Computed values

When Rb2ZrCl6 [R-3] (+3.6% biaxial strain in the (11-20) plane) is calculated with PET-MAD-S 1.6+D3(BJ) (machine-learned potential), the volume is 30.0 Å³/atom. Measurements on unstrained Rb2ZrCl6 (Fm-3m) find a volume of 29.29 Å³/atom (diffraction).